Simulation summary

PtHf3Si4 [Pm] was studied in vdW-DF, where its average DOS within approximately ±0.2 eV of the Fermi level equals 0.335 states/eV per atom.
Ga4Eu [I4/mmm] (+4.5% biaxial strain parallel to (001), zero out-of-plane strain) was studied in LDA (VWN) (remark: doubtful), where its average DOS within approximately ±0.2 eV of the Fermi level equals 0.437 states/eV per atom and its spin polarization near E_F equals 26.82 %.
Within SevenNet-l3i5 (machine-learned potential), TiTaBa2O6 [Fm-3m] (remark: without LO-TO splitting) is found to have a highest optical phonon frequency at Γ of 661 cm-1.
Within r2SCAN, ZnMgO2 [P3m1] is found to have a frequency of the lowest Γ-point optical mode (negative values denote imaginary frequencies) of 134.7 cm-1.
GaInO3 [R-3] was studied in PBE+D3(BJ), where its cell volume per atom equals 11.6 Å³ per atom. Experiment gives GaInO3 (P63/mmc) a volume of 11.42 Å³/atom (diffraction).
Hf2PbBaO6 [P4/mmm] was studied in MACE-MPA-0 (machine-learned potential), where its bulk modulus B_0 equals 168 GPa.
NbMoO4 [Cmmm] was studied in PBE, where its cell volume per atom equals 11.6 Å³ per atom.
Within PBEsol, Cs2AgInCl6 double perovskite [Fm-3m] (+3% biaxial strain in the (001) plane) is found to have a m_e* of 0.32 mₑ.
Within r2SCAN, a free-standing 2D crystal of SnTiZrSe6 (strained +1.2% along both in-plane axes) is found to have a ⟨d_NN⟩ of 2.617 Å, a thickness between the outermost atoms of 3.244 Å, a minimum first-shell distance around Se of 2.500 Å and a maximum distance from Se to its first-shell neighbors of 2.830 Å.
AlSc5N6 [P31m] was studied in PBEsol, where its m_e* equals 0.42 mₑ.
Ti4Ru2CN [P-3m1] was studied in r2SCAN, where its average DOS within approximately ±0.2 eV of the Fermi level equals 0.468 states/eV per atom.
Al2YLaO6 [Imm2] ((001) biaxial strain, ε = +0.5%) was studied in HSE06@PBE, where its calculated E_g^dir equals 6.124 eV.